According to GGA-PBEsol, rhombohedral Sn$_7$S$_2$Se$_2$Te$_3$ (R-3m, No. 166) has a formation energy per atom of -0.38 eV/atom. According to PET-OMat-S (machine-learned potential), tetragonal Nb-Ta-Mo compound Nb$_3$Ta$_4$Mo (P4/mmm, No. 123) has a formation energy per atom of -0.04 eV/atom. According to LAK, cubic sodium calcium cobalt hydride NaCaCoH$_6$ (F-43m, No. 216) has a formation energy per atom of -0.47 eV/atom. According to r²SCAN, monoclinic Pb$_3$Hg$_2$Se$_3$Te$_2$ (Cm, No. 8) has a formation energy per atom of -0.38 eV/atom. At the GGA-PBEsol level, BaSr3S4 (P4/mmm) shows a formation energy per atom of -2.16 eV/atom. At the PBEsol+D3(BJ) level, hexagonal lithium silver fluoride LiAgF$_2$ (P6$_3$/mmc, No. 194) (remark: doubtful: it includes the strain energy of another functional's geometry) shows a formation energy per atom of -1.92 eV/atom. According to GGA-PBEsol, trigonal Nb$_6$CN$_5$ (P-3m1, No. 164) has a formation energy per atom of -1.09 eV/atom. At the r²SCAN level, tetragonal Sc$_4$CNO$_2$ (I4/mmm, No. 139) shows a formation energy per atom of -2.49 eV/atom. At the MACE-MPA-0 (machine-learned potential) level, tetragonal Ca-In-Zn compound CaIn$_4$Zn$_2$ (I4/mmm, No. 139) shows a formation energy per atom of -0.12 eV/atom. According to r²SCAN, tetragonal ordered Mg$_{0.25}$Hg$_{0.25}$Zn$_{0.5}$Te (I-42m, No. 121) has a formation energy per atom of -0.58 eV/atom. At the BEEF-vdW level, Te2O2I7Br (P1) shows a formation energy per atom of -0.45 eV/atom. According to MACE-MPA-0 (machine-learned potential), spinel CdAl$_2$O$_4$ (Fd-3m, No. 227) has a formation energy per atom of -2.58 eV/atom. Experimentally, it has a formation enthalpy of -1917 kJ/mol (298 K, Kubaschewski's thermochemical tables). According to RPA@r2SCAN, cubic ordered NbW$_{0.5}$Mo$_{0.5}$ (F-43m, No. 216) has a formation energy per atom of -0.07 eV/atom. According to SCAN, monoclinic magnesium niobium oxide Mg$_3$Nb$_2$O$_8$ (C2/m, No. 12) (remark: doubtful: it includes the strain energy of another functional's geometry) has a formation energy per atom of -2.93 eV/atom. At the HSE level, orthorhombic zinc hafnium oxide Zn$_2$HfO$_4$ (Cmmm, No. 65) shows a formation energy per atom of -2.34 eV/atom. According to r2SCAN+D3(BJ)-ATM, triclinic AgAlCl$_3$Br (P1, No. 1) (remark: doubtful: it includes the strain energy of another functional's geometry) has a formation energy per atom of -1.38 eV/atom. At the LDA level, rhombohedral ordered In$_{0.25}$Ga$_{0.75}$P (R3m, No. 160) shows a formation energy per atom of -0.35 eV/atom. At the GGA-PBEsol level, In5Sb3Se3 (Pmm2) shows a formation energy per atom of -0.22 eV/atom. According to GGA-PBEsol, tetragonal zinc gallium selenide ZnGa$_2$Se$_4$ (P-42m, No. 111) has a formation energy per atom of -0.61 eV/atom. According to rSCAN, B4PBiSb2 (R3m) has a formation energy per atom of 0.39 eV/atom. According to AM05, tetragonal Rh-Zn-Ga compound RhZn$_2$Ga (P4/mmm, No. 123) has a formation energy per atom of -0.33 eV/atom. According to rev-vdW-DF2, CsPbSe3 (P-1) (remark: doubtful: it includes the strain energy of another functional's geometry) has a formation energy per atom of -0.54 eV/atom. According to GGA-PBEsol, tetragonal gallium aluminum phosphide Ga$_3$Al$_4$P$_7$ (I-4m2, No. 119) has a formation energy per atom of -0.50 eV/atom. At the GGA-PBEsol level, orthorhombic barium titanium sulfide BaTiS$_3$ (Cmmm, No. 65) shows a formation energy per atom of -1.70 eV/atom.